formula; symmetry; case; functional; remark; result; experiment
VTiTa2Si4; No. 25; -; DFT (PBEsol); -; volume 14.7 Å³/atom; -
IrLiNa2Br6; No. 164; -; DFT (PBEsol); without LO-TO splitting; top optical phonon 268 cm-1; -
NbNi2; I4/mmm; -; r2SCAN meta-GGA; without LO-TO splitting; top optical phonon 242 cm-1; -
Li3NbSe2Te2; Cmm2; -; HSE06 hybrid DFT; -; lowest optical phonon at the zone centre (negative if imaginary) 41.08 cm⁻¹; -
AlGaScN3; No. 44; -; GW (G0W0 from r2SCAN); -; theoretical band gap 3.09 eV; -
SiO2; No. 164; -; optB88-vdW; -; theoretical smallest direct gap 6.015 eV; SiO2 (P42/mnm): optical gap = 8.75 eV (single crystal, 290 K, optical absorption threshold)
Ba2BN2H; No. 166; -; DFT (PBEsol); -; "lowest optical phonon at the zone centre (negative if imaginary) 37.12 cm⁻¹; mean electronic relative permittivity 4.076; long-wavelength refractive index (mean over directions) 2.019; birefringence (extraordinary less ordinary index) -0.020"; -
ZnGeS2; No. 156; constrained to the ZnGeSe2 lattice; r2SCAN+rVV10; -; theoretical band gap 1.53 eV; -
TiSrF6; No. 166; (0001)-plane biaxial strain: -2.25%, cell clamped out of plane; DFT (PBEsol); -; "lowest optical phonon at the zone centre (negative if imaginary) -63.57 cm⁻¹; mean electronic relative permittivity 2.741; long-wavelength refractive index (mean over directions) 1.656; birefringence (extraordinary less ordinary index) 0.042"; -
In4Cu2SbPS4; No. 21; -; r2SCAN meta-GGA; -; energy of formation -0.48 eV/atom; -
ordered Hf0.5Zr0.5SeTe; No. 164; -; HSE06+D3(BJ); -; "elastic constant C33 64.14 GPa; elastic constant C44 22.67 GPa; Poisson's ratio (Hill average) 0.192"; -
ordered Ba0.5Ca0.5AgSn; No. 44; -; r2SCAN meta-GGA; -; "lattice constant a 4.921 Å; lattice constant b 7.945 Å; lattice constant c 8.469 Å; density 6.325 g/cm³; mean distance to the nearest neighbour 3.007 Å; shortest distance from Sn to its first shell of neighbours 2.851 Å"; -
Cu2AgZn; Pm; -; r2SCAN meta-GGA; -; lowest optical phonon at the zone centre (negative if imaginary) 91.90 cm⁻¹; -
K2HSI; No. 11; -; r2SCAN+D3(BJ)-ATM; -; static permittivity 5.6; -
Sn2SrRb2Se4; No. 12; -; r2SCAN meta-GGA; -; volume 33.4 Å³/atom; -
Ba5Nb4O15; P-3m1; -; PET-MAD-S 1.6+D3(BJ) (machine-learned potential); -; lowest optical phonon at the zone centre (negative if imaginary) 70.71 cm⁻¹; -
K2CdSiSe4; I-4; -; rev-vdW-DF2; doubtful; hole mass (harmonic mean over directions) 1.411 m_e; -
Al2TiSi2; No. 164; -; vdW-DF-cx; doubtful: it includes the strain energy of another functional's geometry; energy of formation -0.12 eV/atom; -
SrLaIr; Cmcm; on the lattice of SrLaCo; DFT (PBEsol); -; theoretical band gap 0.00 eV; -
CuSrSeF; No. 129; [110] axis strained uniaxially by -1%; HSE06 hybrid DFT; -; theoretical band gap 2.43 eV; CuSrSeF (P4/nmm): band gap = 2.8 eV (film, UV-vis-NIR optical transmission)
Ba3HfTi2O9; P-3m1; -; mBEEF; -; hole mass (harmonic mean over directions) 1.301 m_e; -
ordered In0.75Ga0.25Sb; No. 25; -; HISS+SOC; -; theoretical band gap 0.31 eV; -
In2AsN; P4/mmm; -; r2SCAN meta-GGA; -; "lattice constant a 3.724 Å; lattice constant c 5.229 Å; density 7.294 g/cm³; mean distance to the nearest neighbour 2.615 Å; shortest distance from In to its first shell of neighbours 2.615 Å; longest distance from In to its first shell of neighbours 2.633 Å"; -
Zn2SCl2; No. 164; -; M06-SX; -; theoretical smallest direct gap 3.604 eV; -